First-principles data

According to r2SCAN, monoclinic PtCd3 (C2/m) has a lowest optical phonon at the zone centre (negative if imaginary) of 32.67 cm⁻¹.
According to r2SCAN, rhombohedral ordered Cd0.2Hg0.8Te (R3m) has a lowest optical phonon at the zone centre (negative if imaginary) of 16.11 cm⁻¹, a mean lattice thermal conductivity at 300 K of 1.041 W/(m K), a lattice thermal conductivity across the c axis at 300 K of 1.163 W/(m K) and a mean lattice thermal conductivity at 300 K with a single isotope of each element of 1.044 W/(m K).
At the PBEsol level, tetragonal In4SnSb (P4/mmm) shows a lowest optical phonon at the zone centre (negative if imaginary) of 24.64 cm⁻¹.
At the PBEsol level, tetragonal YRu2GaSi (I4mm) shows a lowest optical phonon at the zone centre (negative if imaginary) of 93.57 cm⁻¹, a resistivity from phonons at 300 K (in the basal plane) of 33.66 μΩ cm, a resistivity from phonons at 300 K (along c) of 168.8 μΩ cm, an electron-phonon coupling constant λ of 0.275 and an electrons' mean free path at 300 K of 5.444 nm.
At the PBEsol level, Mo3Ir (Pm-3n) (at 2.5 GPa) shows a lowest optical phonon at the zone centre (negative if imaginary) of 90.52 cm⁻¹.
According to PBEsol, hexagonal MnGaO3 (P6_3/mmc) (in the unit cell of NiGaO3) has a lowest optical phonon at the zone centre (negative if imaginary) of 89.65 cm⁻¹.
At the PET-OMat-S (machine-learned potential) level, hexagonal Ti3Pd3GeSi2 (P-62m) shows a lowest optical phonon at the zone centre (negative if imaginary) of 90.59 cm⁻¹.
At the MACE-MPA-0 (machine-learned potential) level, orthorhombic CdTa2O6 (Imm2) shows a lowest optical phonon at the zone centre (negative if imaginary) of 64.12 cm⁻¹.
According to rev-vdW-DF2, 2H-SnS2 (+2.25% shear deformation between [1-100] and [0001]) has a lowest optical phonon at the zone centre (negative if imaginary) of 192.0 cm⁻¹, a mean lattice thermal conductivity at 300 K of 9.388 W/(m K), a lattice thermal conductivity across the c axis at 300 K of 13.05 W/(m K) and a mean lattice thermal conductivity at 300 K with a single isotope of each element of 9.569 W/(m K). Experiment gives SnS2 (P-3m1) a thermal conductivity of 3.45 W/(m K) (nanostructure, 16 nm, in the basal plane, 295 K, microfabricated thermoelectric measurement platform).
At the PBEsol level, Mn2NiPt9 (P-3m1) (+1.6% biaxial strain in the (0001) plane) shows a lowest optical phonon at the zone centre (negative if imaginary) of 75.48 cm⁻¹.
According to HSE06, cubic TaMn4Ru (F-43m) ((111) biaxial strain, ε = +1%) has a lowest optical phonon at the zone centre (negative if imaginary) of 150.5 cm⁻¹.
At the r2SCAN level, tetragonal Hf4PtPd (P4/mmm) (uniaxial strain ∥ [001]: -1.2%) shows a lowest optical phonon at the zone centre (negative if imaginary) of 58.75 cm⁻¹.
At the PBEsol level, Pd3PtIn4 (Pm) shows a lowest optical phonon at the zone centre (negative if imaginary) of 63.19 cm⁻¹.
At the PET-MAD-S 1.6 (machine-learned potential) level, rhombohedral Pb2CdSn2S5 (R-3m) ((0001) biaxial strain, ε = -1.5%) shows a lowest optical phonon at the zone centre (negative if imaginary) of 35.44 cm⁻¹.
At the r2SCAN level, monoclinic GeHfO3 (P2_1/m) shows a lowest optical phonon at the zone centre (negative if imaginary) of 57.51 cm⁻¹.
At the optB88-vdW level, HfPtS4 (P-3m1) (-2% biaxial strain in the (0001) plane) shows a lowest optical phonon at the zone centre (negative if imaginary) of 33.93 cm⁻¹.
At the r2SCAN level, AuGaSe2 (P-4m2) shows a lowest optical phonon at the zone centre (negative if imaginary) of -38.18 cm⁻¹.
According to r2SCAN, rhombohedral Rb3WO3F3 (R3) (+4.5% shear deformation between [1-100] and [11-20]) has a lowest optical phonon at the zone centre (negative if imaginary) of 44.29 cm⁻¹, a mean electronic relative permittivity of 2.411 and a long-wavelength refractive index (mean over directions) of 1.553.
At the rigid-ion Morse (force field) level, orthorhombic SrAl2O4 (Pnma) shows a lowest optical phonon at the zone centre (negative if imaginary) of -46.21 cm⁻¹.
According to MACE-MPA-0 (machine-learned potential), monoclinic ordered Zn0.5Hg0.5Se (Cm) has a lowest optical phonon at the zone centre (negative if imaginary) of 18.74 cm⁻¹.
According to PBEsol, Mg2ZnCdTe4 (Pm) (-1.2% biaxial strain in the (001) plane) has a lowest optical phonon at the zone centre (negative if imaginary) of 29.07 cm⁻¹, a mean electronic relative permittivity of 6.976 and a long-wavelength refractive index (mean over directions) of 2.641.
At the PBEsol level, Hf4N3O (Cmmm) shows a lowest optical phonon at the zone centre (negative if imaginary) of 119.0 cm⁻¹, an electron-phonon coupling constant λ of 0.862 and an electrons' mean free path at 300 K of 4.068 nm.
According to PBEsol, Cs4BeAs2 (R-3m) has a lowest optical phonon at the zone centre (negative if imaginary) of 31.82 cm⁻¹.
According to r2SCAN, trigonal CdHgBe4S6 (P3m1) has a lowest optical phonon at the zone centre (negative if imaginary) of 19.36 cm⁻¹.